Simulation summary

With GGA-PBEsol, we obtain for N2SiZr (P4/mmm, tetragonal) a D(E) averaged from about 0.2 eV below to about 0.2 eV above E_F of 0.417 states/eV per atom and a mean Fermi velocity ⟨v_F⟩ of 7.389 10⁵ m/s.
Calculations on BCRe (P6_3mc, hexagonal) with GGA-PBEsol yield a D(E) averaged from about 0.2 eV below to about 0.2 eV above E_F of 0.242 states/eV per atom.
With GGA-PBEsol, we obtain for MnMoN (I-4m2, tetragonal) a D(E) averaged from about 0.2 eV below to about 0.2 eV above E_F of 0.587 states/eV per atom, a spin polarization near the Fermi level of 28.90 % and a maximum atom-resolved spin moment of 2.200 Bohr magnetons.
Calculations on O4TiV (Cmmm, orthorhombic) (under biaxial strain of +1.6% in the (100) plane, other dimensions fixed) with GGA-PBE yield a D(E) averaged from about 0.2 eV below to about 0.2 eV above E_F of 0.500 states/eV per atom, a spin polarization near the Fermi level of 99.72 % and a maximum atom-resolved spin moment of 0.842 Bohr magnetons.
Calculations on Ge2SnSr (P4/mmm, tetragonal) (pressurized to 0.5 GPa) with LDA (remark: doubtful) yield a D(E) averaged from about 0.2 eV below to about 0.2 eV above E_F of 0.512 states/eV per atom and a mean Fermi velocity ⟨v_F⟩ of 5.506 10⁵ m/s.
With WC, we obtain for CrN5Ti2Zr2 (Immm, orthorhombic) a D(E) averaged from about 0.2 eV below to about 0.2 eV above E_F of 0.393 states/eV per atom, a spin polarization near the Fermi level of 3.33 % and a maximum atom-resolved spin moment of 2.395 Bohr magnetons.
With GGA-PBEsol, we obtain for Ba2NbO6Ti (P4/mmm, tetragonal) (+1.8% [100]/[001] shear strain) a D(E) averaged from about 0.2 eV below to about 0.2 eV above E_F of 0.199 states/eV per atom, a ΔE vs. the undeformed cell of 1.385 meV/atom and a shear stress of 1.884 GPa.
Calculations on Pd3PtRu2Si3 (Amm2, orthorhombic) (under biaxial strain of +2% in the (001) plane, other dimensions fixed) with GGA-PBE yield a D(E) averaged from about 0.2 eV below to about 0.2 eV above E_F of 0.593 states/eV per atom, a ΔE vs. the undeformed cell of 13.97 meV/atom and a ⟨σ_∥⟩ (tension positive) of 7.369 GPa.
With GGA-PBE, we obtain for ordered Hf0.5Ti0.5NiSi2 (Pm, monoclinic) (uniaxially strained by -2% along [100]) (remark: doubtful: the k-mesh, or the interpolation on it, may be too coarse) a D(E) averaged from about 0.2 eV below to about 0.2 eV above E_F of 0.578 states/eV per atom.
Calculations on HfMoS4 (P-6m2, hexagonal) with r2SCAN+D3(BJ) yield a D(E) averaged from about 0.2 eV below to about 0.2 eV above E_F of 0.190 states/eV per atom, a polycrystalline shear modulus in the Voigt-Reuss-Hill approximation of 26.86 GPa, a Young's modulus E in the Hill approximation of 68.45 GPa, a C11 of 180.6 GPa, a C12 of 68.21 GPa and a C13 of 7.99 GPa.
With r²SCAN, we obtain for AlZr (P4/mmm, tetragonal) (+1.6% axial strain along [001] at fixed cross-section) a D(E) averaged from about 0.2 eV below to about 0.2 eV above E_F of 0.678 states/eV per atom, a mean Fermi velocity ⟨v_F⟩ of 5.263 10⁵ m/s, a ΔE vs. the undeformed cell of 2.342 meV/atom and a uniaxial stress (tension positive) of 2.316 GPa.
Calculations on CuRuTaTi (F-43m, cubic) (pressurized to 6 GPa) with optB88-vdW yield a D(E) averaged from about 0.2 eV below to about 0.2 eV above E_F of 0.801 states/eV per atom and a mean Fermi velocity ⟨v_F⟩ of 2.720 10⁵ m/s.
Calculations on B4NbTi (P6/mmm, hexagonal) with GGA-PBEsol yield a D(E) averaged from about 0.2 eV below to about 0.2 eV above E_F of 0.237 states/eV per atom, a polycrystalline shear modulus in the Voigt-Reuss-Hill approximation of 253.1 GPa, a Young's modulus E in the Hill approximation of 585.4 GPa, a C11 of 659.8 GPa, a C12 of 92.35 GPa and a C13 of 147.2 GPa.
With GGA-PBEsol, we obtain for Ag3In3Mg2 (P-6m2, hexagonal) ((0001) biaxial strain, ε = -2.4%) a D(E) averaged from about 0.2 eV below to about 0.2 eV above E_F of 0.288 states/eV per atom.
With TPSS, we obtain for MoRe (P3m1) (at 4 GPa) a D(E) averaged from about 0.2 eV below to about 0.2 eV above E_F of 1.107 states/eV per atom and a mean Fermi velocity ⟨v_F⟩ of 3.762 10⁵ m/s.
With LDA (VWN), we obtain for Ti5Nb (Pmmm) (+1.2% biaxial strain in the (010) plane) a D(E) averaged from about 0.2 eV below to about 0.2 eV above E_F of 1.830 states/eV per atom.
With GGA-PBEsol, we obtain for TaNb2N3 (P-6m2) a D(E) averaged from about 0.2 eV below to about 0.2 eV above E_F of 0.102 states/eV per atom.
Calculations on rutile WO2 (P42/mnm) with GGA-PBEsol yield a D(E) averaged from about 0.2 eV below to about 0.2 eV above E_F of 0.293 states/eV per atom.
Calculations on Mg2PbSr (P4/mmm, tetragonal) with GGA-PBEsol yield a D(E) averaged from about 0.2 eV below to about 0.2 eV above E_F of 0.511 states/eV per atom and a mean Fermi velocity ⟨v_F⟩ of 6.431 10⁵ m/s.
With GGA-PBEsol, we obtain for LaO2TaTe2 (R-3m, rhombohedral) a D(E) averaged from about 0.2 eV below to about 0.2 eV above E_F of 0.617 states/eV per atom.
Calculations on γ-TiH (P42/mmc) (at 7.5 GPa) with MS2 yield a D(E) averaged from about 0.2 eV below to about 0.2 eV above E_F of 0.473 states/eV per atom and a mean Fermi velocity ⟨v_F⟩ of 2.902 10⁵ m/s.
With GGA-PBE, we obtain for Fe3SnGe (R3m) (-2.25% biaxial strain in the (0001) plane) a D(E) averaged from about 0.2 eV below to about 0.2 eV above E_F of 0.604 states/eV per atom, a spin polarization near the Fermi level of 8.41 %, a maximum atom-resolved spin moment of 2.076 Bohr magnetons, a ΔE vs. the undeformed cell of 15.57 meV/atom and a ⟨σ_∥⟩ (tension positive) of -7.675 GPa.
With r²SCAN, we obtain for CCrTaTi (P-3m1, trigonal) a D(E) averaged from about 0.2 eV below to about 0.2 eV above E_F of 0.823 states/eV per atom.
With WC, we obtain for O6Pb2TaTi (P4/mmm, tetragonal) (pressurized to 12 GPa) a D(E) averaged from about 0.2 eV below to about 0.2 eV above E_F of 0.264 states/eV per atom.
With GGA-PBE, we obtain for aluminum (P6/mmm, hexagonal) a D(E) averaged from about 0.2 eV below to about 0.2 eV above E_F of 0.433 states/eV per atom, a mean Fermi velocity ⟨v_F⟩ of 14.14 10⁵ m/s, an isotropically averaged Drude plasma energy of 12.58 eV, an in-plane Drude plasma frequency of 12.90 eV, a Drude plasma energy ħω_p along the c axis of 11.91 eV and an orientation-averaged ρλ product of 4.954 10⁻¹⁶ Ω m². When Al (Fm-3m) is measured, the plasma energy is 12.5 eV (298 K, intraband Drude strength, optical), the plasma energy is 15.3 eV (Drude fit to optical data), the plasma energy is 14.76 eV (Drude fit to measurements, epsilon infinity taken as 1) and the product of resistivity and mean free path is 7.6 10⁻¹⁶ Ω m² (single crystal, by Fuchs' model, residual resistivity against thickness).
With GGA-PBEsol, we obtain for Al2Ni (I4/mmm, tetragonal) (+6.75% [001]/[100] shear strain) a D(E) averaged from about 0.2 eV below to about 0.2 eV above E_F of 0.286 states/eV per atom, a mean Fermi velocity ⟨v_F⟩ of 7.447 10⁵ m/s, a ΔE vs. the undeformed cell of 21.30 meV/atom and a shear stress of 7.714 GPa.
Calculations on PdSi2Ti (Pmn2_1, orthorhombic) with GGA-PBE yield a D(E) averaged from about 0.2 eV below to about 0.2 eV above E_F of 0.415 states/eV per atom.
Calculations on C2NbTi (R-3m, rhombohedral) (+3.6% [1-100]/[11-20] shear strain) with LAK yield a D(E) averaged from about 0.2 eV below to about 0.2 eV above E_F of 0.295 states/eV per atom and a mean Fermi velocity ⟨v_F⟩ of 6.629 10⁵ m/s.
With r²SCAN, we obtain for BaCuO3Pb (Imm2, orthorhombic) (pressurized to 2.5 GPa) a D(E) averaged from about 0.2 eV below to about 0.2 eV above E_F of 0.116 states/eV per atom.
With r²SCAN, we obtain for Nb4CrN5 (I4/mmm) (remark: not the ground state) a D(E) averaged from about 0.2 eV below to about 0.2 eV above E_F of 0.386 states/eV per atom, a spin polarization near the Fermi level of 7.63 % and a maximum atom-resolved spin moment of 2.488 Bohr magnetons.
Calculations on Co3PtSi4 (R3) with WC yield a D(E) averaged from about 0.2 eV below to about 0.2 eV above E_F of 0.441 states/eV per atom.
Calculations on In (Im-3m) (+2% uniaxial strain along [111], other dimensions held) with GGA-PBE yield a D(E) averaged from about 0.2 eV below to about 0.2 eV above E_F of 0.474 states/eV per atom, a mean Fermi velocity ⟨v_F⟩ of 14.28 10⁵ m/s, a ΔE vs. the undeformed cell of 0.702 meV/atom and a uniaxial stress (tension positive) of 0.794 GPa.